Computed values

compound & space group & system & observed & theory & remark & result \\
\hline
MoCo2B4 & Immm & - & volume 8.34 Å³/atom (diffraction) & DFT (PBEsol) & - & volume 8.1 Å^3/atom \\
Pb4TeSe3 & Pm-3m & neutral Te vacancy, 32-atom cell, from the pure elements & - & r2SCAN+rVV10 & - & defect formation enthalpy ΔH$_f$ 1.93 eV \\
W & No. 229 & (111) surface plane, film 10.1 angstroms in thickness & - & AM05 & - & total DOS at the Fermi energy 0.640 states/eV per atom \\
In5AlN6 & Cm & Hg substituting for In (site 4 of 5), 1 in 15 & - & DFT (PBEsol) & - & computed energy gap between occupied and unoccupied states 0.000 eV \\
ordered Ga$_{0.5}$Al$_{0.5}$P & No. 6 & - & - & DFT (PBE) & doubtful: it includes the strain energy of another functional's geometry & enthalpy of formation -0.52 eV per atom \\
Ge$_3$Bi$_2$Te$_6$ & No. 8 & neutral vacant Te site (site 2 of 6), cell size N$_{atoms}$ = 33 & - & rVV10 & - & DOS within ~0.4 eV of E$_F$ 0.355 states/eV per atom \\
Li3Mg2 & C2/m & (100) surface, 21.6 Å film & - & MACE-MPA-0 (machine-learned potential) & - & surface energy γ 0.70 J m⁻² \\
Ti2RuCu & P4/mmm & (110) surface, 6.5 Å film & - & r2SCAN meta-GGA & - & DOS within ~0.2 eV of E$_F$ 0.909 states/eV per atom \\